How well do first-principles methods describe AgCrSe2 (R3m)?

Lattice constant c. In the lab it is 21.21 Å (300 K, diffraction), 21.217 Å (powder X-ray diffraction), 21.024 Å (4 K, diffraction) and 21.154 Å (ordered low-temperature rhombohedral phase, 341 K, neutron powder diffraction). Calculations give 20.68 Å with PBEsol, 21.09 Å with r²SCAN and 21.08 Å with PBE.

Curie-Weiss temperature. Measurements give 75 K (from the magnetic susceptibility, on a single crystal). Calculations give 191 K with r²SCAN.

Lattice thermal conductivity at 300 K. Measurements give 0.55 W/(m K) (thermal conductivity, polycrystal, 295 K, laser flash diffusivity with DSC heat capacity). Calculations give 3.09 W/(m K) with Slack's formula on r2SCAN's elastic constants.